Ho5Ni2Sb (I4/mcm): calculated and measured properties

Volume: calculated: DFT-PBE 23.92 Å³/atom; DFT-r2SCAN 23.58 Å³/atom | expt.: 23.85 Å³/atom (diffraction)
Lattice constant c: calculated: DFT-PBE 13.27 Å | expt.: 13.286 Å
Lattice constant a: calculated: DFT-PBE 7.596 Å | expt.: 7.579 Å